Calculated properties

formula; symmetry; system; theory; remark; result; experiment
Fe3S4; F-43m; -; LDA+U; -; largest on-site spin moment 3.367 Bohr magnetons; Fe3S4 (Fd-3m): ordered moment 3 μB (for Fe, 10 K, neutron powder diffraction)
2H-SiC; P63mc; -; PBEsol; -; "elastic constant C33 542.7 GPa; elastic constant C44 148.6 GPa"; -
BaMnF4; Cmc21; spin-unpolarized; PBE; -; theoretical energy band gap 0.00 eV; -
orthorhombic MgSiN2; Pna21; on the lattice of MnSiN2; PBEsol; -; effective mass of electrons 0.37 m_e; -
SnPb2Ge3; I-4m2; under biaxial strain of +1.5% in the (001) plane; PBE; -; "unit-cell edge length a 4.565 angstrom; unit cell dimension c 18.86 angstrom; density 6.348 g/cm3; average nearest-neighbor distance 2.761 angstrom; minimum first-shell coordination distance d_min of Pb 2.788 angstrom; longest Pb bond length in the first coordination shell 2.793 angstrom"; -
Ga2SeS; P63mc; -1.5% biaxial strain in the (0001) plane; GW (G0W0 from PBE); -; theoretical lowest direct bandgap 2.674 eV; -
NbN; Fm-3m; at the lattice parameters of ZrN; PET-MAD-S 1.6 (machine-learned potential); -; "Voigt–Reuss–Hill shear modulus 50.50 GPa; aggregate Young's modulus Y (VRH) 140.3 GPa; elastic constant C11 360.1 GPa; elastic constant C12 136.2 GPa; elastic constant C44 27.69 GPa; polycrystalline Poisson's ratio ν (Hill average) 0.389"; unstrained NbN (Fm-3m): shear modulus 165 GPa (Voigt average of elastic constants measured by neutron scattering), Young's modulus 400 GPa (sound velocity), C11 608 GPa (295 K, neutron scattering), C12 134 GPa (295 K, neutron scattering), C44 117 GPa (295 K, neutron scattering), Poisson's ratio 0.26 (sound velocity)
LiCrNbO4; P4322; -; PBEsol; -; volume 10.7 Å^3/atom; -
MgO2; I41/amd; -; LAK; -; average DOS within approximately ±0.2 eV of the Fermi level 1.418 states/eV per atom; -
Ga2AlNAs2; Imm2; -; PET-OMat-S (machine-learned potential); -; lowest zone-center optical phonon frequency (negative if imaginary) 70.77 cm⁻¹; -
HfSiC2; P3m1; -; PET-MAD-S 1.6 (machine-learned potential); -; "Voigt–Reuss–Hill shear modulus 84.38 GPa; aggregate Young's modulus Y (VRH) 217.0 GPa; elastic constant C11 308.7 GPa; elastic constant C12 93.32 GPa; elastic constant C13 85.50 GPa; elastic constant C33 379.1 GPa"; -
Sc3AlN4; Cmmm; +1% [001] uniaxial strain; PBE; -; volume 10.9 Å^3/atom; -
AlGaSb2; P3m1; -; PBEsol; -; "density 4.881 g/cm3; average nearest-neighbor distance 2.655 angstrom; unit-cell edge length a 4.329 angstrom; unit cell dimension c 7.131 angstrom; average of the 4 shortest interatomic distances from the Sb site 2.659 angstrom"; -
Ge2Sn3SiN8; Pm; +1.5% equibiaxial strain in (100), other strain components zero; r2SCAN; -; effective mass of electrons 0.19 m_e; -
TiGePTe2; -; 2D form, biaxial in-plane strain ε = -1%; PBEsol; doubtful; vacuum work function 4.86 eV; -
CdSnPSb; R3m; pressure: 6 GPa; LAK; -; average DOS within approximately ±0.2 eV of the Fermi level 0.344 states/eV per atom; -
Ba3ZrTi2O9; Cmm2; pressure: 7.5 GPa; PET-OMat-S (machine-learned potential); -; volume 13.3 Å^3/atom; -
HfSe2; -; 2D form; LDA; -; ionization potential (IP) 5.57 eV; -
PdNi3; Cmmm; +1% [001] uniaxial strain; r2SCAN; -; net magnetic moment μ 0.66 μB/atom; unstrained Ni0.75Pd0.25 (alloy, Fm-3m): saturation moment per atom 0.59 μB
In2NAs; R3m; -1.5% biaxial strain in the (11-20) plane; PBE; -; "average DOS within approximately ±0.2 eV of the Fermi level 0.184 states/eV per atom; strain energy per atom 4.214 meV per atom; ⟨σ∥⟩ (tension positive) -1.913 GPa"; -
Y2Sc2InN5; I4/mmm; -0.8% biaxial strain in the (001) plane; PET-OMAD-S (machine-learned potential); -; volume 12.6 Å^3/atom; -
Ge3S2Se; I4/mmm; -; LAK; -; volume 22.1 Å^3/atom; -
Ga3N2As; Imm2; -; LDA; -; average DOS within approximately ±0.2 eV of the Fermi level 0.046 states/eV per atom; -
NaCaLaCl6; P312; -; PBE; -; "density 2.593 g/cm3; average nearest-neighbor distance 2.797 angstrom; unit-cell edge length a 7.043 angstrom; unit cell dimension c 6.181 angstrom; average of the 3 shortest interatomic distances from the Cl site 2.810 angstrom"; -
CSi3; P3m1; +1% biaxial strain in the (0001) plane; r2SCAN; -; ε⊥ (normal to the (0001) plane) -0.391 %; -
3R-WS2; R3m; -2.25% biaxial strain in the (0001) plane; PBEsol+D3(BJ); -; theoretical lowest direct bandgap 2.199 eV; unstrained WS2 (3R, R3m): smallest direct gap 2.06 eV (77 K, A exciton transition energy, exciton binding not added)
As4P3I3; -; sheet, +4% biaxial strain in its plane; PBEsol+D3; -; theoretical lowest direct bandgap 0.248 eV; -
Cd2GeSiO6; R3; -; HSE06@PBE; -; theoretical energy band gap 3.67 eV; -
Sr2LaRuO6; R-3; -; LAK; -; "harmonic mean of the directional hole effective masses 3.993 m_e; largest on-site spin moment 2.122 Bohr magnetons"; -
B20 RuSi; -; -; PBE; -; formation energy from the elements -0.63 eV per atom; RuSi (phase not stated): formation enthalpy -67 kJ/mol (298 K)
MnFeAl2Sn2; P-4m2; -; AM05; -; volume 16.5 Å^3/atom; -
Cd6S5Se; Cm; +3% biaxial strain in the (001) plane, other dimensions held; PBEsol; -; theoretical energy band gap 0.79 eV; -